First-principles data

Calculations on monoclinic Sn2P2Se6 in P21/c, No. 14 with r2SCAN yield a mean atomic volume of 27 Å^3/atom. Experiment gives it a volume of 25.23 Å³/atom (diffraction).
With G0W0 from r2SCAN, plus r2SCAN's shift by spin-orbit coupling, we obtain for wurtzite CdSe in P63mc (on the r2SCAN+rVV10 structure) a calculated electronic band gap of 1.7 eV. In the lab, it shows a band gap of 1.74 eV (hexagonal).
With r2SCAN+D3, we obtain for C15 Zn2Zr an E_form of -0.4 eV per atom. When it is measured, the formation enthalpy is -148 kJ/mol (298 K).
Calculations on rock-salt RbF in Fm-3m with HSE06+D3 yield a compression modulus of 32 GPa. In the lab, it shows a bulk modulus of 26.3 GPa (rocksalt, 298 K, isothermal, from compiled compressibilities).
Calculations on monoclinic CuCdSe2O6 in P21/c, No. 14 with r2SCAN+D3 yield an a of 7.483 angstrom, a unit-cell edge length b of 10.328 angstrom, a length of lattice vector c of 7.235 angstrom and an angle β between lattice vectors a and c of 93.61 deg.
With optB88-vdW, we obtain for chalcopyrite GaLiTe2 an a of 6.368 angstrom and a length of lattice vector c of 11.967 angstrom. In the lab, it shows a = 6.338, c = 11.701 Å (chalcopyrite, 300 K, powder XRD).
With PBE, we obtain for vacancy-ordered double perovskite Cs2TeI6 an E_form of -0.8 eV per atom.
With r2SCAN-L, we obtain for tetragonal ZnNa2Ge2Se6 in I4/mcm, No. 140 a calculated electronic band gap of 1.6 eV. When ZnNa2Ge2Se6 (tetragonal) is measured, the band gap is 2.36 eV.
Calculations on LiYF4 in I41/a with r2SCAN yield a compression modulus of 87 GPa. Experiment gives it a bulk modulus of 80 GPa (equation-of-state fit to experimental data).
Calculations on rhombohedral RbClO3 in R3m, No. 160 with BLYP (remark: it relaxed far from the starting structure) yield an a of 6.092 angstrom and a length of lattice vector c of 10.017 angstrom. As measured, it has a = 6.089, c = 8.174 Å (298 K, X-ray powder diffraction).
With HSE06, we obtain for KPb2Cl5 in P21/c (on the r2SCAN+rVV10 structure) (remark: it relaxed far from the starting structure) a calculated electronic band gap of 4.6 eV. In the lab, it shows a band gap of 4.79 eV (monoclinic).
With vdW-DF2, we obtain for delafossite LaCuO2 in R-3m (remark: without LO-TO splitting) a highest-frequency Γ mode without LO–TO splitting of 592 cm^-1. Experiment gives it a highest zone-centre phonon of 652 cm⁻¹ (3-layer polytype, powder, Raman).